Al2HfMgO6 [R32] / r2SCAN+rVV10 / cell volume per atom 9.3 Å³ per atom
O2Ti-II [Pbcn], -0.8% uniaxial strain along [001] / LAK / cell volume per atom 10.5 Å³ per atom; vs experiment: unstrained O2Ti (P42/mnm): volume 10.38 Å³/atom (diffraction)
GaBC [P-6m2] / DFT (LDA) (remark: doubtful: it relaxed to a cell whose proportions differ from the given one's by over 8%) / cell volume per atom 10.1 Å³ per atom
Bi4MnReSr2 [I-4m2] / PET-OMat-S (machine-learned potential) / cell volume per atom 28.7 Å³ per atom
ordered Cd0.5Zn0.5S [P3m1] / DFT (PBE) / cell volume per atom 23.1 Å³ per atom
Sn2SSe2Te [P3m1], at 6 GPa / PBE+D3(BJ) / cell volume per atom 22.9 Å³ per atom
NbO6Pb2Sc [P4/mmm] / DFT (r2SCAN) / cell volume per atom 13.5 Å³ per atom
ordered NiGe0.5Si0.5 [Pmc21] / DFT (PBEsol) / cell volume per atom 12.5 Å³ per atom
ordered CoCl1.5I1.5 [Amm2] / rev-vdW-DF2 / cell volume per atom 26.7 Å³ per atom
Fe3Mn [P-6m2] / DFT (PBEsol) / cell volume per atom 9.9 Å³ per atom
KP2 [Fd-3m] / SevenNet-0 (machine-learned potential) / cell volume per atom 19.1 Å³ per atom
ordered GaTe0.75Se0.25 [P3m1], +1.5% biaxial strain in the (0001) plane / PBE+D3(BJ) / cell volume per atom 29.2 Å³ per atom